DFT results

| compound | symmetry | system | theory | remark | result | measured |
|---|---|---|---|---|---|---|
| (11-20)-oriented InAlPAs surface | R3m | film 6.1 angstroms in thickness | PBEsol | - | E_surf 0.75 J m-2 | - |
| Al2AsP | P3m1 | (11-20) surface, 3.9 Å film | rSCAN | - | CBM depth below vacuum 3.71 eV | - |
| TaCoW2 | F-43m | - | LDA | not the ground state | DOS within ~0.4 eV of EF 0.938 states/eV per atom; spin polarisation of the electronic states near the Fermi level -5.66 %; largest on-site spin moment 1.037 μB | - |
| La3YZr4O14 | R-3m | - | LAK | - | conduction-band effective mass 0.94 m0 | - |
| (10-10)-oriented anti-CdI2-type Ta2C surface | - | film 8.0 angstroms in thickness | r2SCAN | - | work function 3.72 eV | - |
| (101)-oriented YOCl surface | P4/nmm | film 6.6 angstroms in thickness | LDA | - | CBM depth below vacuum 2.40 eV | - |
| hexagonal-diamond Ge | P63/mmc | (11-20) surface, 8.1 Å film, hydrogen-capped | SCAN | - | ionization energy 4.83 eV | - |
| ZrTe5 | - | neutral Te vacancy (next to 1 Te and 2 Zr) in a sheet, 36-atom supercell | PBEsol | doubtful: the k-points may have missed a band edge, or a crossing of bands | CBM depth below vacuum 4.48 eV | - |
| Ti2NP | R-3m | - | PBE | - | cell parameter a 3.178 Å; c 16.98 Å; calculated density 4.720 g/cm³; mean nearest-neighbour distance 2.234 Å; minimum atomic pair distance r_min 2.137 Å | - |
| InSbTe3 | - | Cl substituting for Te (next to 3 In and 3 Sb) in a sheet, 1 in 12 | PBE+D3(BJ) | doubtful: it includes the strain energy of another functional's geometry | ΔE_sub -1.03 eV | - |
| Pt2GeSi | Pmc21 | (010) surface, 12.2 Å film | PBE | - | DOS within ~0.2 eV of EF 0.479 states/eV per atom | - |
| HfTiO4 | P21/m | - | PBE | - | calculated band-gap energy 2.87 eV | HfTiO4 (orthorhombic, Pbcn): optical gap = 3.42 eV (film, annealed, indirect allowed transition, XPS Hf:Ti 0.38:0.62, optical absorption) |
| CoMg3ZnO5 | Imm2 | - | MACE-MPA-0 (machine-learned potential) | - | modulus of rigidity (Hill average) 78.93 GPa; E_Hill 201.6 GPa; highest Γ-point phonon frequency of the simulation cell 492.7 cm^-1; alloy formation enthalpy from the Immm parent compounds CoZn4O5 and CoMg4O5 -3.872 meV atom⁻¹ | - |
| RhCu5Al6 | Pmmm | neutral Al-on-Cu antisite (next to 8 Al, 5 Cu and 1 Rh), 24-atom cell | PBEsol | - | mean outward relaxation of the nearest neighbours around the defect 0.037 Å; largest displacement of a host atom 0.188 Å | - |
| Fe4MnCo2Pt | P4/mmm | - | optB88-vdW | doubtful: it includes the strain energy of another functional's geometry | E_f 0.02 eV atom⁻¹ | - |
| TiGa3 | Pm-3m | neutral Ti vacancy, 32-atom supercell | PBEsol | - | DOS within ~0.4 eV of EF 0.452 states/eV per atom | - |
| zinc-blende CdSe | F-43m | - | PET-MAD-S 1.6 (machine-learned potential) | - | volume per atom 28.9 Å³/atom | CdSe (P63mc): volume = 28.05 Å³/atom (diffraction) |
| (010)-oriented Ga2AlAs3 surface | Imm2 | film 6.0 angstroms in thickness | PET-OMAD-S (machine-learned potential) | - | E_surf 0.66 J m-2 | - |
| AlIn | P4/mmm | - | TPSS | doubtful: the cell and its end members may not have kept one structure | alloy formation energy referenced to the Fm-3m phases of aluminum and indium 180.3 meV atom⁻¹ | - |
| (11-20)-oriented LaLuO3 surface | P3m1 | film 3.8 angstroms in thickness | PBE+D3 | - | ionization energy 4.41 eV | - |
| Zr2TiGeO8 | Pmmm | N-for-O substitution (next to 2 Ge and 1 Zr), 1 in every 24 substituted | SevenNet-0 (machine-learned potential) | - | ΔE_sub 4.54 eV | - |
| Li2AgPd | Fm-3m | (110) surface, 8.4 Å film | LDA | - | E_surf 0.99 J m-2 | - |
| (11-20)-oriented Nb2CN surface | R-3m | film 6.3 angstroms in thickness | PBE | - | work function 3.82 eV | - |
| rutile-type ZrO2 | P42/mnm | - | PBEsol | - | volume per atom 12.7 Å³/atom | ZrO2 (P21/c): volume = 11.73 Å³/atom (298 K, diffraction) |